[evGW0@r2SCAN] silicon carbide [P3m1, no. 156], (11-20) biaxial strain, ε_∥ = +2%, ε_⊥ = 0: calculated bandgap = 2.6 eV; vs experiment: unstrained SiC (4H, P63mc): band gap 3.3 eV (approximate)
[r²SCAN] TiTaCo5Pt [Pmm2, no. 25]: unit-cell edge length a = 3.607 Å, b = 3.659 Å, c-axis length = 7.308 Å, calculated density = 12.37 g/cm3, mean NN distance = 2.522 Å
[BLYP] Ti2AuNiCu2In2 [P-4m2, no. 115], at the lattice parameters of Zr2AuNiCu2In2: electronic DOS in a window of about ±0.2 eV centered on the Fermi energy = 0.388 states/eV per atom
[r²SCAN] Pb5Ge2Sn3 [Imm2, no. 44]: maximum distance from Sn to its first-shell neighbors = 2.912 Å
[AM05] stannite copper cadmium tin sulfide, uniaxial strain ε = -0.5% along [110]: E_strained − E_unstrained = 0.139 meV per atom, applied uniaxial stress (σ > 0 for tension) = -0.410 GPa
[rev-vdW-DF2] TaTi4S6Se4 [P3m1, no. 156]: heat of formation = -1.3 eV atom⁻¹
[DFT-LDA] Nb3GeO6 [P6_322, no. 182]: electronic DOS in a window of about ±0.4 eV centered on the Fermi energy = 0.423 states/eV per atom
[DFT-LDA] Ba2FeO5 [I4mm, no. 107], collinear up-up-down state: total magnetic moment per atom = 0.1 μB per atom
[HSE] Sn2ZrS3Te3 [P3m1], +1.6% uniaxial strain along [11-20], other dimensions held: electronic DOS in a window of about ±0.2 eV centered on the Fermi energy = 0.134 states/eV per atom
[rSCAN] Y5Ge3 [P6_3/mcm, no. 193], under 6 GPa: electronic DOS in a window of about ±0.4 eV centered on the Fermi energy = 0.516 states/eV per atom
[HISS] MnIr3 [Cmcm, no. 63]: calculated bandgap = 0.0 eV
[GGA-PBEsol] MoPt4 [I4/m, no. 87], (001) in-plane biaxial strain of +2.4%: volume per atom = 15 Å³/atom
[r2SCAN+D3(BJ)] C2Cl2FNS [P2_12_12_1, no. 19], (001) biaxial strain, ε_∥ = +3.6%, ε_⊥ = 0: average electron effective mass = 2.80 m_e
[r²SCAN] Ag3NbS2Se2 [Cmm2, no. 35]: softest optical mode frequency at q = 0 (negative if unstable) = 39.09 cm⁻¹
[r2SCAN+D3(BJ)] carbonyl sulfide [R3m, no. 160], under 3 GPa: average electron effective mass = 1.41 m_e
[MACE-MPA-0 (machine-learned potential)] IrCo2NiGa4 [R-3m, no. 166] (remark: without LO-TO splitting): maximum zone-center phonon frequency (no LO-TO splitting) = 214 cm⁻¹
[GGA-PBEsol] MgSc5Mn3Ni3 [Imm2, no. 44]: total magnetic moment per atom = 0.6 μB per atom
[r²SCAN] LaScOS2 [P4/nmm, no. 129]: volume per atom = 20 Å³/atom
[rev-vdW-DF2+U] Cs2CrClBr5 [I4mm, no. 107]: total magnetic moment per atom = 0.3 μB per atom
[optB88-vdW] V3W2 [C2/m, no. 12]: calculated bandgap = 0.0 eV
[r²SCAN] In2AlB2N5 [R3m, no. 160]: calculated bandgap = 1.0 eV
[SevenNet-0 (machine-learned potential)] Li2C2N2SeS [P1, no. 1], P1 site ordering, fraction of unlike pairs = 56%: volume per atom = 23 Å³/atom
[PET-OMAD-S (machine-learned potential)] KCu3S2 [R-3m]: volume per atom = 18 Å³/atom; vs experiment: KCu3S2 (C2/m): volume 18.23 Å³/atom (diffraction)
[OFR2] La2Pd2Tl [P4/mbm] (remark: doubtful: it includes the strain energy of another functional's geometry): heat of formation = -0.8 eV atom⁻¹
[AM05] δ-AuSn, (0001) in-plane biaxial strain of -2% (remark: doubtful): E_strained − E_unstrained = 9.435 meV per atom
[GGA-PBEsol] Li2NiBr5 [Cm, no. 8]: minimum distance from Li to its nearest neighbors = 2.608 Å, maximum distance from Li to its first-shell neighbors = 2.675 Å
[HISS] AuCuIn2 [P-6m2, no. 187]: electronic DOS in a window of about ±0.2 eV centered on the Fermi energy = 0.268 states/eV per atom
[GGA-PBEsol] NiCo6Al [P4/mmm, no. 123]: volume per atom = 11 Å³/atom
[MACE-MPA-0 (machine-learned potential)] Rh6FeCuGa8 [I4/mmm, no. 139]: softest optical mode frequency at q = 0 (negative if unstable) = 60.95 cm⁻¹
[MACE-MPA-0 (machine-learned potential)] Ta2Co3Si [P63/mmc]: bulk modulus K = 255 GPa
[r²SCAN] MgCoNi2B [P4/mmm]: unit-cell edge length a = 3.817 Å, c-axis length = 3.785 Å, calculated density = 6.366 g/cm3, mean NN distance = 2.058 Å
[GGA-PBEsol] CaFeNiSi2 [I-4m2, no. 119], (001) in-plane biaxial strain of -2%: electronic DOS in a window of about ±0.2 eV centered on the Fermi energy = 0.453 states/eV per atom, E_strained − E_unstrained = 9.569 meV per atom, mean in-plane stress σ_∥ (positive = tensile) = -5.209 GPa